With PBE+D3(BJ), we obtain for TiPtSSe3 (P3m1) a ρ of 7.035 g/cm³, a nearest-neighbor distance averaged over all atoms of 2.494 Å, a cell length a of 3.603 Å, a cell parameter along the c axis of 10.75 Å and a Ti-site bond length averaged over the 6 nearest neighbours of 2.520 Å. With PET-OMat-S (machine-learned potential), we obtain for wurtzite Si₀.₅Ge₀.₅ (#186) a modulus of rigidity (Hill average) of 51.93 GPa, a Young's modulus (Voigt–Reuss–Hill average) of 125.4 GPa, an energy difference ΔE with respect to the Pmma phase of 13.68 meV per atom, a ν (Hill average) of 0.208, a theoretical Vickers hardness (Hv, empirical model) of 7.842 GPa and a longitudinal sound speed in the polycrystalline material of 6.078 km/s. Calculations on Ti₂SrBaO₆ (#44) with DFT-PBE yield a cell volume per atom of 12.8 Å³ per atom. When unstrained MgF2 (P42/mnm) is measured, the band gap is 12.4 eV (reflectance). Calculations on rutile MgF2 (P42/mnm) (-3.6% biaxial strain in the (001) plane, other dimensions held) with GW (G₀W₀@LDA) yield a calculated lowest direct band-gap energy E_dir of 12.29 eV. Calculations on Cd₂Pb₃Se₅ (#12) (+2% biaxial strain in the (001) plane, other dimensions held) with DFT-PBEsol yield a calculated lowest direct band-gap energy E_dir of 1.061 eV. Calculations on KBiS2 (R-3m) with DFT-PBE yield a frequency of the lowest Γ-point optical mode (negative values denote imaginary frequencies) of 64.12 cm⁻¹, an average ε∞ of 7.498 and a directionally averaged long-wavelength refractive index of 2.738. With MACE-MPA-0 (machine-learned potential), we obtain for Co₅Mg₃O₈ (#156) (remark: not the ground state) a frequency of the lowest Γ-point optical mode (negative values denote imaginary frequencies) of 50.26 cm⁻¹. With EAM (force field), we obtain for Al₃CuCo₂ (#12) (remark: doubtful: it relaxed to a cell whose proportions differ from the given one's by over 8%) a cell volume per atom of 13.9 Å³ per atom. Experimentally, TeO2 (P212121) has a = 4.343 Å (single crystal, 296 K, single-crystal X-ray diffraction, on the paper's own axes). Experimentally, unstrained TeO2 (paratellurite, P43212) has a density of 6.018 g/cm³ (X-ray). With DFT-PBE, we obtain for γ-TeO₂ (#19) (+1% biaxial strain in the (100) plane) a cell length a of 4.469 Å, a lattice constant b of 5.162 Å, a cell parameter along the c axis of 8.908 Å, a ρ of 5.157 g/cm³, a nearest-neighbor distance averaged over all atoms of 1.899 Å and a d_min(O–first shell) of 1.880 Å. With MACE-MPA-0 (machine-learned potential), we obtain for GaAlIn₂O₆ (#146) (at 9 GPa) a cell volume per atom of 10.5 Å³ per atom. With DFT (LDA), we obtain for SnCdCa₂Cl₈ (#99) (at 3 GPa) a calculated lowest direct band-gap energy E_dir of 1.895 eV. Calculations on AlSc₂Y₃N₆ (#156) (-1.2% uniaxial strain along [11-20]) with PET-OMat-S (machine-learned potential) yield a cell volume per atom of 12.5 Å³ per atom. With DFT-PBE, we obtain for FeCo2C (Pnma) a magnetic moment of 1.00 μ_B/atom. With optB88-vdW, we obtain for A15 Ta3Au (Pm-3n) (+1.5% biaxial strain in the (001) plane) an average DOS within approximately ±0.2 eV of the Fermi level of 1.400 states/eV per atom. Calculations on CePtGa3 (I-4m2) with LAK (remark: doubtful: it includes the strain energy of another functional's geometry) yield a formation energy of -0.81 eV per atom. As measured, YbSi (Cmcm) has a = 4.19, c = 3.77 Å (on the paper's own axes). As measured, unstrained YbSi (Cmcm) has a density of 8.169 g/cm³ (X-ray). With DFT-PBE, we obtain for YbSi (#63) (+3% biaxial strain in the (100) plane) a cell length a of 4.420 Å, a lattice constant b of 10.98 Å, a cell parameter along the c axis of 3.993 Å, a ρ of 6.892 g/cm³, a nearest-neighbor distance averaged over all atoms of 2.783 Å and a d_min(Yb–first shell) of 3.079 Å.